Simulation summary

HSE06 gives SiSn (I-4) a cell volume per atom of 26.7 Å³/atom. DSH gives SnMgSe2 (#59) a theoretical direct band gap of 1.418 eV and a median optical excitation energy of 3.152 eV. LAK predicts that IrAu5 (#12) (remark: doubtful: it includes the strain energy of another functional's geometry) has an E_form of 0.25 eV per atom. PBEsol+DMFT predicts that Ni5Cu7 (#65) has a maximum PM-phase persistent d-shell moment of 0.244 μ_B, a largest instantaneous d-shell magnetic moment of 1.000 μ_B and a quasiparticle mass enhancement factor m*/m_b of 1.886. AM05 predicts that Ge2HgS2Te (#164) (at a pressure of 4.5 GPa) has a density of states N(E) averaged over approximately E_F ± 0.2 eV of 0.117 states/eV per atom. SCAN gives TaAsTe (#129) a density of states N(E) averaged over approximately E_F ± 0.2 eV of 0.596 states/eV per atom. r2SCAN predicts that MoCu2 (I4/mmm) has a cell parameter a of 2.618 Å, a lattice constant c of 11.25 Å, a D_calc of 9.606 g/cc and a ⟨d_NN⟩ of 2.547 Å. PBEsol predicts that Nb2FeIr3 (#65) has a K_0 of 298 GPa. PET-OMat-S (machine-learned potential) predicts that CaRuC (P4/nmm) has an E_form of 0.05 eV per atom. LDA gives MnFe2MgN (#123) ((001) plane strained biaxially by +1%) a theoretical E_gap of 0.00 eV. r2SCAN gives Np3Tl (#221) a cell volume per atom of 26.7 Å³/atom. As measured, Np3Tl (Pm-3m) has a volume of 26.16 Å³/atom (diffraction). r2SCAN+D3(BJ) predicts that ordered HfS0.5Te1.5 (#12) ((100) plane strained biaxially by +1%) has a density of states N(E) averaged over approximately E_F ± 0.4 eV of 0.162 states/eV per atom, an E(ε) − E(0) of 1.557 meV/atom and an average in-plane stress (tensile positive) of 0.943 GPa. SevenNet-0 (machine-learned potential) gives Mo4AuGeC2 (#187) a lowest zone-center optical phonon frequency (negative if imaginary) of 48.16 cm^-1. PBEsol predicts that Hf2OsAl3 (#194) has an E_form of -0.56 eV per atom. r2SCAN gives TaRh3B (Pm-3m) (on the lattice of HfRh3B) a density of states N(E) averaged over approximately E_F ± 0.2 eV of 1.319 states/eV per atom, a Hill shear modulus of 28.56 GPa, an aggregate Young's modulus Y (VRH) of 82.44 GPa, a C11 of 382.7 GPa, a C12 of 171.3 GPa and a C44 of 6.75 GPa. HSE06 gives MgVN2 (R-3m) (spins alternating (11-20) planes) (remark: doubtful: the cells may be in different spin or electronic states, so their differences needn't come from the stated change) a maximum atom-resolved spin moment of 0.808 μ_B.